CaInAlSe₄ in I4̄, no. 82, ε_biax = -1% in the (100) plane
functional: hybrid DFT (HSE06)
volume: 29.5 Å³/atom

D019 Ti₃In in P6₃/mmc, no. 194
functional: SevenNet-l3i5 (machine-learned potential)
volume: 18.2 Å³/atom

trirutile WV₂O₆, +1.5% [100] uniaxial strain
functional: DFT (r2SCAN)
volume: 10.5 Å³/atom
expt.: unstrained WV2O6 (P42/mnm): volume = 10.54 Å³/atom (diffraction)

HgZn4S3Se2 in Imm2, +1.2% biaxial strain in the (100) plane
functional: Stillinger-Weber (force field)
volume: 22.3 Å³/atom

Zr3Pd4In2 in P-3m1
functional: MACE-MPA-0 (machine-learned potential)
volume: 18.7 Å³/atom

ordered GaSe₀.₆₂₅S₀.₃₇₅ in P3m1, no. 156
functional: MACE-MPA-0+D3(BJ) (machine-learned potential)
volume: 23.9 Å³/atom

Sc₄C₂SbAs in P6̄m2, no. 187, ε_biax = -0.5% in the (112̄0) plane
functional: PET-MAD-S 1.6 (machine-learned potential)
volume: 17.1 Å³/atom

CaAg in Pm-3m
functional: SevenNet-0 (machine-learned potential)
volume: 25.7 Å³/atom
expt.: CaAg (Cmcm): volume = 27.05 Å³/atom (diffraction)

WPt₄Ir₃ in I4/mmm, no. 139
functional: PET-OMat-S (machine-learned potential)
volume: 15.2 Å³/atom

Ta₄SiC₂P in P6̄m2, no. 187
functional: DFT (r2SCAN)
volume: 13.6 Å³/atom

B1 BeO
functional: DFT (PBEsol)
volume: 5.9 Å³/atom
expt.: BeO (P63mc): volume = 6.90 Å³/atom (diffraction)

In₃AlP₂Sb₂ in P3m1, no. 156, ε_biax = +0.5% in the (101̄0) plane
functional: DFT (PBEsol)
volume: 28.6 Å³/atom

Cu₄Ag₃Sn₃ in P3m1, no. 156
functional: DFT (PBEsol)
volume: 18.3 Å³/atom

C₃S₈ in P1̄, no. 2, P = 3 GPa
functional: HSE06+D3(BJ)
volume: 17.3 Å³/atom
expt.: C3S8 (P-1) at ambient pressure: volume = 20.98 Å³/atom (diffraction)

TiSi₂O₆ in C2, no. 5, +3.6% [010] uniaxial strain
functional: DFT (PBEsol)
volume: 15.3 Å³/atom

BaRhCoSnSi in Imm2, no. 44
functional: vdW-DF2
volume: 24.2 Å³/atom

InTe₂ in Cmcm, no. 63
functional: rVV10
volume: 32.1 Å³/atom

ordered Hf₀.₂Ti₀.₈N in Immm, no. 71, +1% [010] uniaxial strain
functional: DFT (PBEsol)
volume: 9.8 Å³/atom

TiRhPtCu in Pmmm, no. 47, P = 1.5 GPa
functional: HISS
volume: 13.5 Å³/atom

Al₃LuSc₂O₉ in P3m1, no. 156
functional: hybrid DFT (HSE06)
volume: 11.8 Å³/atom

CsNpAgS₃ in Cmcm, no. 63
functional: DFT (PBEsol)
volume: 26.1 Å³/atom
expt.: volume = 26.86 Å³/atom (100 K, diffraction)

SrCu₃Ge₄O₁₂ in Im3̄, no. 204, ε_biax = -1% in the (001) plane
functional: DFT (PBEsol)
volume: 9.6 Å³/atom

LaYO₃ in R3̄, no. 148, P = 3 GPa
functional: hybrid DFT (HSE06)
volume: 15.6 Å³/atom

TaNbSi₃C₅ in P3m1, no. 156
functional: DFT (r2SCAN)
volume: 11.9 Å³/atom